Computed values

At the r2SCAN meta-GGA level, HfO₂ in Pnma, No. 62 shows a density of 9.97 g/cc, a decomposition energy (negative if stable) of 34 meV atom⁻¹ and a cohesive energy of the solid of 7.78 eV per atom. Experimentally, HfO2 (phase not stated) has a cohesive energy of 7.815 eV per atom (heats of formation). Experimentally, HfO2 (tetragonal, P42/nmc) has a density of 10.01 g/cm³ (high-temperature phase).
According to r2SCAN meta-GGA, VMg₂P₃N₈ in R3, No. 146 has a direction-averaged CLTE at 300 K (full QHA with r2SCAN) of 2.0 10⁻⁶/K, a fraction of the positive contribution to thermal expansion canceled by modes with negative Grüneisen parameters at 300 K (r2SCAN) of 23 % and a thermoelastic relaxation strength ΔTE (r²SCAN, T = 300 K) of 0.86 parts per thousand.
At the r2SCAN meta-GGA level, TaZr₃O₃NS₄ in P2₁, No. 4 shows a static relative permittivity of 18.3.
At the r2SCANh level, SnCdK₂TeSeS₂ in Cm, No. 8 shows an enthalpy of formation of -0.96 eV per atom.
According to DFT (PBEsol), TaRe2B in Cmcm has an enthalpy of formation of -0.44 eV per atom.
According to r2SCAN+rVV10, Ga₂GeAs₂ in Imm2, No. 44 has a density of 5.32 g/cc, a decomposition energy (negative if stable) of 35 meV atom⁻¹ and a cohesive energy of the solid of 3.57 eV per atom.
At the linear response in r2SCAN level, full-Heusler Pd₂LiSi (spin-orbit: if heavy) shows an electron-phonon coupling parameter λel-ph of 0.50. In the lab, it shows an electron–phonon coupling constant of 0.49 (full Heusler L21, ceramic, by McMillan's formula, heat capacity with McMillan formula).
According to r2SCAN meta-GGA, AuAgPd in Cmmm, No. 65 has an atomic volume of 16.5 Å³/atom.
At the r2SCAN meta-GGA level, HgZn10Tl in I41/amd shows a net spin moment of 0.00 μ_B/atom.
At the r2SCAN meta-GGA level, Ta₃SiC in Cmcm, No. 63 shows a ratio of the second-largest to the largest principal plasma energy of 0.71, a flat-surface absorptance averaged over the solar spectrum of 43 %, a visible light transmittance of a film 200 nm thick of 0.00 %, a LSPR quality factor −ε′/ε″ (λ = 555 nm) of 0.00, a R at 555 nm of 50 % and a reflectance contrast between polarisations at 555 nm of 4 points.
According to r2SCAN+U, Na₆Fe₃P₄O₁₆ in P-1, No. 2 has an enthalpy of formation of -2.32 eV per atom.
At the r2SCAN meta-GGA level, Sc₂B₂C in R-3m, No. 166 shows an enthalpy of formation of -0.68 eV per atom.
At the HSE06 hybrid DFT level, RuSiSe in Pmn2₁, No. 31 shows a calculated electronic band gap of 1.11 eV.
According to r2SCAN meta-GGA, Lu₃Li₃Te₂O₁₂(100) in Ia-3d, No. 230 (remark: may be polar) has a specific surface energy of 1.69 J/m².
According to r2SCAN+rVV10, LaYZnGaGeAsO2 in R3m has an elastic shear modulus of 46 GPa and an E of 118 GPa.
According to r2SCAN meta-GGA, Ru₂CaH₆ in Pnma, No. 62 has an atomic volume of 8.1 Å³/atom.